DFT results

GGA-PBEsol gives ZrSiS in P4/nmm a Hill shear modulus of 96.60 GPa, a Hill-averaged Young's modulus of 235.9 GPa, an elastic modulus C11 of 269.7 GPa, an elastic modulus C12 of 84.37 GPa, an elastic modulus C13 of 81.72 GPa and an elastic modulus C33 of 235.3 GPa.
MACE-MPA-0 (machine-learned potential) gives CaMg4Nd in F-43m (remark: not the ground state) a Hill shear modulus of 20.42 GPa, a Hill-averaged Young's modulus of 50.48 GPa, an elastic modulus C11 of 55.32 GPa, an elastic modulus C12 of 20.22 GPa and an elastic modulus C44 of 22.58 GPa.
PET-OMat-S (machine-learned potential) gives Al6PAs2Sb3 in P3m1 a Hill shear modulus of 32.26 GPa, a Hill-averaged Young's modulus of 81.47 GPa, an elastic modulus C11 of 102.8 GPa, an elastic modulus C12 of 34.65 GPa, an elastic modulus C13 of 30.52 GPa and an elastic modulus C33 of 118.3 GPa.
GGA-PBE gives cubic strontium disilicide a Hill shear modulus of 29.77 GPa, a Hill-averaged Young's modulus of 76.23 GPa, an elastic modulus C11 of 80.33 GPa, an elastic modulus C12 of 46.66 GPa, an elastic modulus C44 of 43.59 GPa and a Poisson's ratio from the Hill-averaged bulk and shear moduli of 0.281.
MACE-MPA-0 (machine-learned potential) gives Ga4AlIn3As8 in R3m a Hill shear modulus of 24.65 GPa, a Hill-averaged Young's modulus of 64.57 GPa, an elastic modulus C11 of 96.90 GPa, an elastic modulus C12 of 39.17 GPa, an elastic modulus C13 of 31.75 GPa and an elastic modulus C33 of 110.6 GPa.
MACE-MPA-0 (machine-learned potential) gives Al4P2AsSb in Cm a Hill shear modulus of 34.06 GPa and a Hill-averaged Young's modulus of 89.46 GPa.
MACE-MPA-0 (machine-learned potential) gives Sr2ZrTiO6 in P4/mmm a Hill shear modulus of 94.11 GPa, a Hill-averaged Young's modulus of 236.2 GPa, an elastic modulus C11 of 286.8 GPa, an elastic modulus C12 of 111.9 GPa, an elastic modulus C13 of 85.90 GPa and an elastic modulus C33 of 304.4 GPa.
SevenNet-0 (machine-learned potential) predicts that Ba2TiNbO6 in P4/mmm has a Hill shear modulus of 82.07 GPa, a Hill-averaged Young's modulus of 209.7 GPa, an elastic modulus C11 of 267.5 GPa, an elastic modulus C12 of 100.7 GPa, an elastic modulus C13 of 103.4 GPa and an elastic modulus C33 of 262.5 GPa.
PET-OMat-S (machine-learned potential) predicts that SnGe2Si3N8 in Pm has a Hill shear modulus of 74.35 GPa, a Hill-averaged Young's modulus of 191.8 GPa, a Poisson's ratio from the Hill-averaged bulk and shear moduli of 0.290, an empirically estimated Vickers hardness of 11.23 GPa, a speed of sound (longitudinal, polycrystalline) of 7.506 km s⁻¹ and a polycrystalline shear wave velocity of 4.085 km s⁻¹.
rev-vdW-DF2 gives WMoTe4 in P-6m2 a Hill shear modulus of 31.72 GPa, a Hill-averaged Young's modulus of 74.93 GPa, an elastic modulus C11 of 125.6 GPa, an elastic modulus C12 of 27.82 GPa and an elastic modulus C13 of 11.23 GPa.
SevenNet-0 (machine-learned potential) predicts that Sr2ZrRuO6 in P4/mmm has a Hill shear modulus of 67.79 GPa, a Hill-averaged Young's modulus of 176.8 GPa, an elastic modulus C11 of 273.2 GPa, an elastic modulus C12 of 88.80 GPa, an elastic modulus C13 of 90.66 GPa and an elastic modulus C33 of 267.2 GPa.
MACE-MPA-0 (machine-learned potential) predicts that FeCoNi in I4mm has a Hill shear modulus of 71.88 GPa, a Hill-averaged Young's modulus of 189.4 GPa, an elastic modulus C11 of 299.1 GPa, an elastic modulus C12 of 70.50 GPa, an elastic modulus C13 of 141.6 GPa and an elastic modulus C33 of 251.7 GPa. When FeCoNi (alloy, Fm-3m) is measured, the Young's modulus is 174 GPa (isotropic average from single-crystal sound velocities). When FeCoNi (Fm-3m) is measured, the shear modulus is 60 GPa (polycrystal).
PBEsol+D3 gives GaAlN2 in P3m1 a Hill shear modulus of 112.7 GPa, a Hill-averaged Young's modulus of 284.6 GPa, an elastic modulus C11 of 367.5 GPa, an elastic modulus C12 of 137.6 GPa and an elastic modulus C13 of 100.5 GPa.
PET-OMat-S (machine-learned potential) predicts that Ta3NiSi4 in Pm has a Hill shear modulus of 65.57 GPa and a Hill-averaged Young's modulus of 175.0 GPa.
PET-OMat-S (machine-learned potential) gives YAg2Al3 in P6/mmm a Hill shear modulus of 38.49 GPa, a Hill-averaged Young's modulus of 100.5 GPa, an elastic modulus C11 of 126.7 GPa, an elastic modulus C12 of 65.57 GPa, an elastic modulus C13 of 59.71 GPa and an elastic modulus C33 of 157.8 GPa.
GGA-PBEsol predicts that MgZnO2 in Cm has a Hill shear modulus of 42.77 GPa and a Hill-averaged Young's modulus of 115.8 GPa.
PET-MAD-S 1.6 (machine-learned potential) gives Mg5S4Se in R3m a Hill shear modulus of 20.22 GPa, a Hill-averaged Young's modulus of 54.09 GPa, an elastic modulus C11 of 89.74 GPa, an elastic modulus C12 of 41.61 GPa, an elastic modulus C13 of 35.18 GPa and an elastic modulus C33 of 95.63 GPa.
PET-OMat-S (machine-learned potential) predicts that IrCo2NiGe4 in P4/mmm has a Hill shear modulus of 9.75 GPa, a Hill-averaged Young's modulus of 28.59 GPa, an elastic modulus C11 of 196.5 GPa, an elastic modulus C12 of 91.58 GPa, an elastic modulus C13 of 128.1 GPa and an elastic modulus C33 of 173.0 GPa.
SevenNet-0 (machine-learned potential) predicts that Fe2RhPt3Ni2 in Cmmm has a Hill shear modulus of 72.91 GPa, a Hill-averaged Young's modulus of 192.2 GPa, a Poisson's ratio from the Hill-averaged bulk and shear moduli of 0.318, a speed of sound (longitudinal, polycrystalline) of 4.366 km s⁻¹, a polycrystalline shear wave velocity of 2.255 km s⁻¹ and an elastic Debye temperature θD of 317.4 K.
MACE-MPA-0 (machine-learned potential) gives AgCuAl4 in I422 a Hill shear modulus of 25.50 GPa, a Hill-averaged Young's modulus of 70.08 GPa, an elastic modulus C11 of 132.3 GPa, an elastic modulus C12 of 87.70 GPa, an elastic modulus C13 of 57.53 GPa and an elastic modulus C33 of 162.9 GPa.
rVV10 gives SnGeTe2 in Pmc2_1 a Hill shear modulus of 12.09 GPa, a Hill-averaged Young's modulus of 31.12 GPa and a Poisson's ratio from the Hill-averaged bulk and shear moduli of 0.287.
MEAM (force field) predicts that copper has a Hill shear modulus of 51.51 GPa, a Hill-averaged Young's modulus of 137.9 GPa, an elastic modulus C11 of 176.4 GPa, an elastic modulus C12 of 125.3 GPa, an elastic modulus C44 of 82.07 GPa and a Poisson's ratio from the Hill-averaged bulk and shear moduli of 0.339. As measured, it has a shear modulus of 44 GPa (approximate), a Young's modulus of 124 GPa (fcc), a C11 of 168.4 GPa (fcc), a C12 of 122.1 GPa (fcc), a C44 of 75.6 GPa (single crystal, 300 K, ultrasonic pulse-echo) and a Poisson's ratio of 0.363 (four-point resistance during three-point bending).
GFN1-xTB (tight binding) gives In6GaP7 in R3m a Hill shear modulus of 26.44 GPa, a Hill-averaged Young's modulus of 70.30 GPa, an elastic modulus C11 of 106.8 GPa, an elastic modulus C12 of 51.18 GPa, an elastic modulus C13 of 45.76 GPa and an elastic modulus C33 of 120.1 GPa.
MACE-MPA-0 (machine-learned potential) gives Ti3Al in Fm-3m a Hill shear modulus of 35.09 GPa, a Hill-averaged Young's modulus of 95.94 GPa, an elastic modulus C11 of 134.8 GPa, an elastic modulus C12 of 113.2 GPa, an elastic modulus C44 of 73.04 GPa and a Poisson's ratio from the Hill-averaged bulk and shear moduli of 0.367. Experiment gives Ti3Al (P63/mmc) a shear modulus of 59 GPa, a Young's modulus of 145 GPa (polycrystal, 298 K, stoichiometric binary) and a Poisson's ratio of 0.31 (polycrystal, 298 K).
MACE-MPA-0 (machine-learned potential) predicts that Sn6SSe3Te2 in P3m1 has a Hill shear modulus of 11.64 GPa, a Hill-averaged Young's modulus of 30.07 GPa, a Poisson's ratio from the Hill-averaged bulk and shear moduli of 0.292, a speed of sound (longitudinal, polycrystalline) of 2.595 km s⁻¹, a polycrystalline shear wave velocity of 1.408 km s⁻¹ and an elastic Debye temperature θD of 152.0 K.
GGA-PBEsol gives NaLi5P2 in P3m1 a Hill shear modulus of 27.23 GPa, a Hill-averaged Young's modulus of 65.46 GPa, an elastic modulus C11 of 86.36 GPa, an elastic modulus C12 of 20.17 GPa and an elastic modulus C13 of 14.37 GPa.
PET-OMat-S (machine-learned potential) predicts that rock-salt zirconium mononitride has a Hill shear modulus of 129.2 GPa, a Hill-averaged Young's modulus of 328.4 GPa, an elastic modulus C11 of 485.1 GPa, an elastic modulus C12 of 115.3 GPa, an elastic modulus C44 of 101.3 GPa and a Poisson's ratio from the Hill-averaged bulk and shear moduli of 0.271. In experiments on it, the shear modulus is 153 GPa (rock salt, average shear modulus), the Young's modulus is 510 GPa (fcc), the C11 is 471 GPa (rock salt), the C12 is 88 GPa (295 K, neutron scattering), the C44 is 138 GPa (295 K, neutron scattering) and the Poisson's ratio is 0.25.
MACE-MPA-0 (machine-learned potential) predicts that 2H-copper scandium oxide in P6_3/mmc has a Hill shear modulus of 40.78 GPa, a Hill-averaged Young's modulus of 111.5 GPa, an elastic modulus C11 of 212.1 GPa, an elastic modulus C12 of 73.63 GPa, an elastic modulus C13 of 95.66 GPa and an elastic modulus C33 of 334.2 GPa.
PET-OMat-S (machine-learned potential) predicts that W7Ru in P-4m2 has a Hill shear modulus of 109.0 GPa, a Hill-averaged Young's modulus of 289.3 GPa, an elastic modulus C11 of 516.9 GPa, an elastic modulus C12 of 151.9 GPa, an elastic modulus C13 of 162.6 GPa and an elastic modulus C33 of 516.1 GPa.
PET-OMat-S (machine-learned potential) predicts that CoPt4Ni3 in P4mm has a Hill shear modulus of 79.09 GPa, a Hill-averaged Young's modulus of 210.0 GPa, an elastic modulus C11 of 278.6 GPa, an elastic modulus C12 of 173.7 GPa, an elastic modulus C13 of 165.1 GPa and an elastic modulus C33 of 264.3 GPa.
GGA-PBEsol gives Pb2STe in R-3m a Hill shear modulus of 29.09 GPa, a Hill-averaged Young's modulus of 73.51 GPa, an elastic modulus C11 of 89.29 GPa, an elastic modulus C12 of 27.37 GPa and an elastic modulus C13 of 40.21 GPa.
PET-OMat-S+D3(BJ) (machine-learned potential) gives InGa3Te2Se2 in P3m1 a Hill shear modulus of 16.02 GPa, a Hill-averaged Young's modulus of 39.69 GPa, an elastic modulus C11 of 71.04 GPa, an elastic modulus C12 of 22.39 GPa, an elastic modulus C13 of 11.78 GPa and an elastic modulus C33 of 25.66 GPa.